Calculated properties

compound & space group & case & theory & result & observed \\
\hline
CdGeO3 ilmenite & - & - & rev-vdW-DF2 & atomic volume 11.6 Å3/atom & CdGeO3 (C2/c): volume 13.41 Å³/atom (diffraction) \\
HfTaPd6 & P4/mmm & - & Meep, on r2SCAN & wire-grid extinction ratio (ER) at λ = 365 nm 44.7 dB; WGP transmission T (λ = 365 nm) 62 % & - \\
pseudowollastonite-type SrSiO3 & - & - & DD-RSH-CAM with spin-orbit coupling & theoretical E_gap 8.93 eV & - \\
NaB3H8 & Pmn2_1, no. 31 & - & r2SCAN+rVV10 & atomic volume 8.0 Å3/atom & volume 8.70 Å³/atom (173 K, diffraction) \\
ZrMo2Al4 & I4/mmm, no. 139 & - & DFT (r2SCAN) & electron–phonon coupling constant times mean square phonon energy (r2SCAN, including any spin–orbit correction) 190 meV²; α²F-weighted log-average phonon energy from r2SCAN, including any correction for SOC 21.6 meV & - \\
YZnSn & P6_3/mmc, no. 194 & (0001) surface & r2SCAN+rVV10 & surface energy 1.45 J/m2 & - \\
Mg2Cd3TeS4 & Cmc21 & temperature: 900, bands: hse06, carriers: electrons, doping: 19 & perturbation theory (r2SCAN) & AMSET input high-frequency relative permittivity 5.1 & - \\
As10Se3 & R-3m & - & DFT (r2SCAN) & mean imaginary relative permittivity ε″ due to interband transitions in the 800–2500 nm range 18.1; spectrally averaged (700–1350 nm) volume-normalised absorption of a small nanosphere in water 2.5 μm² per μm³; spectrally averaged (400–700 nm) volume-normalised absorption of a small nanosphere in water 7.0 μm² per μm³ & - \\
HfTiZnN & Cmcm & - & DFT (r2SCAN) & shear modulus of elasticity 114 GPa; E 280 GPa & - \\
SmCoIn5 & P4/mmm, no. 123 & - & DFT (r2SCAN) & r2SCAN electron-phonon resistivity at 300 K in the lowest-resistivity direction 10.85 uOhm cm & - \\
MgCd2ZnSe4 & I-42m, no. 121 & temperature: 600, bands: hse06, carriers: electrons, doping: 19 & r2SCAN's bands fitted to HSE06's (with spin-orbit coupling) & HSE06 band gap of the underlying bands, including spin–orbit coupling 2.07 eV & - \\
CdSn2As2 & R-3m & (01-18) surface & r2SCAN+rVV10 & electron work function 4.33 eV & - \\
Na4ZnO3 & Cc, no. 9 & - & r2SCAN+U & B0 52 GPa & - \\
rock-salt SrO & Fm-3m & - & harmonic phonons in HSE06 (as a correction to r2SCAN's) & ⟨ωph⟩ (HSE06) 221 cm^-1; ZPE (HSE06) 41.1 meV/atom; lowest HSE06 vibrational wavenumber among modes doubling the primitive unit cell (imaginary modes listed as negative) 103.7 cm^-1; HSE06 maximum phonon frequency ω_max 468 cm^-1 & - \\
β-HfMo2O8 & C2/c, no. 15 & - & r2SCANh & theoretical E_gap 4.20 eV & - \\
Ba2SrO3 & Immm, no. 71 & - & DFT (r2SCAN) & ion-clamped dielectric constant (r²SCAN) 3.80 & - \\
In2S5 & C2/m, no. 12 & - & HSE06 with spin-orbit coupling & theoretical E_gap 1.79 eV & - \\
double perovskite Sr2LuBiO6 & - & - & hybrid DFT (HSE06) & theoretical E_gap 3.67 eV & - \\
SrGa2S4 & Fddd, no. 70 & (113) surface & DFT (r2SCAN) & surface energy 0.52 J/m2 & - \\
PbBi6O12 & R-3, no. 148 & - & DFT (r2SCAN) & density 9.35 g/cm3; energy above the lowest-energy combination of other phases 87 meV/atom; E_coh 3.77 eV atom⁻¹; D(EF) 0.47 per eV per atom & - \\
Ce3IrI3 & I4132 & - & DFT (r2SCAN) & formation energy from the elements -1.37 eV atom⁻¹ & - \\
Mg2TeSe & R3m, no. 160 & - & HSEsol & magnetic moment 0.00 μB per atom & - \\
NiPd3Si4 & P21/m & - & anisotropic Eliashberg theory in r2SCAN & superconducting transition temperature from anisotropic Eliashberg theory with the r2SCAN functional 0.2 K & - \\
Pb2PtO6 & Pnnm, no. 58 & - & hybrid DFT (HSE06) & phonon thermal conductivity in the direction of highest conductivity at 300 K from HSE06 Boltzmann transport calculations 21.41 W/m-K; ΔκL/κL from natural to isotopically pure composition (HSE06, 300 K) 0.38 % & - \\
ScFeAl & Cmcm, no. 63 & - & DFT (r2SCAN) & formation energy from the elements -0.37 eV atom⁻¹ & - \\
MnPt2 & I4_1/amd, no. 141 & - & DFT (r2SCAN) & maximum local magnetic moment 4.06 μB; saturation magnetization 0.00 T; absolute value of the spin polarization at EF 0.00 %; ferromagnetic stabilization energy relative to the lowest competing magnetic order -94 meV per magnetic atom & - \\
TlBSe3 & Cc & - & r2SCAN+rVV10 & max. principal κL (300 K, BTE, r2SCAN) 0.68 W/m-K & - \\
BaY2ZnO5 & Pnma, no. 62 & treated as non-magnetic & r2SCAN+U & theoretical direct gap Eg^dir 3.67 eV & - \\
luzonite-type In3GaAs4 & P-43m, no. 215 & gap: own, wavelength: 193, period: 100, width: 30, height: 150 & Meep, on r2SCAN with the gap of VASP's r2SCAN+rVV10 & wire-grid extinction ratio (ER) at λ = 193 nm 16.5 dB; WGP transmission T (λ = 193 nm) 33 % & - \\
alpha-Ga2O3 & R-3c & - & hybrid DFT (HSE06) & ε∞ 3.84; lowest Γ-point optical vibrational wavenumber 158 cm^-1; highest zone-centre vibrational frequency including the LO shift 716 cm^-1 & electronic permittivity 3.69 (α, corundum) \\
KVO2(TeO4)·H2O & P21/c & - & hybrid DFT (HSE06) & theoretical direct gap Eg^dir 4.26 eV; density 3.39 g/cm3; energy above the lowest-energy combination of other phases 106 meV/atom & - \\
Ru2Si & Pnma, no. 62 & (010) surface & DFT (LDA) & surface energy 2.70 J/m2 & - \\